YScRuAg intermetallic [P4mm] by r2SCAN => bulk resistivity at room temperature 14.9 uOhm cm
AlB2-type CrB2 [P6/mmm], +2.25% shear strain between [1-100] and [11-20] by PBEsol (remark: without LO-TO splitting) => highest optical phonon frequency at Γ 962 cm-1
Be3Hg2ZnS6 [P3m1], -3.6% biaxial strain in the (0001) plane by r2SCAN => length of lattice vector a 3.559 Å, lattice constant c 19.36 Å, ρ 5.365 g cm⁻³, average nearest-neighbor distance 2.196 Å, shortest Hg–X distance (X in the first shell) 2.427 Å, distance from Hg to its farthest first-shell neighbor 2.519 Å
BaSeBr [Immm] by r2SCAN => ρ 4.426 g cm⁻³, average nearest-neighbor distance 2.993 Å, length of lattice vector a 4.647 Å, unit-cell parameter b 6.186 Å, lattice constant c 15.46 Å, average nearest-neighbor distance at the 4-coordinate Br site 3.299 Å
ZnIn3AsTe4 [P1] by PBEsol+D3 => mean atomic volume 31.0 A^3/atom
Pb5Si3 (lead silicide) [P-43m] by PET-OMat-S (machine-learned potential) => mean atomic volume 33.9 A^3/atom
CaCrMnP2 (calcium chromium manganese phosphide) [I-4m2], +1.5% (100) biaxial strain by PBEsol => mean atomic volume 15.0 A^3/atom
Sr3Sc2O5Se [P4/mmm], in the Sr3Sc2O5Te lattice by PBEsol (remark: without LO-TO splitting) => highest optical phonon frequency at Γ 715 cm-1
Li5PS [P4/mmm] by vdW-DF-cx => elastic Debye temperature θ_D 654.5 K
Pd2InAl intermetallic [P4/mmm] by HISS => elastic Debye temperature θ_D 316.4 K
Y3PdAg2 intermetallic [P4/mmm], under an applied pressure of 1.5 GPa by r2SCAN-L => average DOS within approximately ±0.2 eV of the Fermi level 0.716 states/eV per atom
ScPtGa intermetallic [P-6m2] by HSE06 => elastic Debye temperature θ_D 272.3 K
rock-salt ScS [Fm-3m], -1.5% uniaxial strain along [001] by SOGGA => mean atomic volume 16.7 A^3/atom [expt.: unstrained ScS (Fm-3m): volume = 17.23 Å³/atom (diffraction)]
La4RuZn intermetallic [Cmmm] by HSE06 => calculated energy band gap 0.00 eV
BN [Fmm2], at 0.5 GPa by evGW0@r2SCAN => calculated direct band gap 6.667 eV [expt.: BN (hexagonal (layered), P63/mmc): smallest direct gap = 6.42 eV (film, 300 K, photocurrent excitation spectroscopy)]
Ag2Zn3Al3 intermetallic [R32] by HSE06 => lowest optical phonon frequency at Γ (imaginary shown as negative) 59.50 cm-1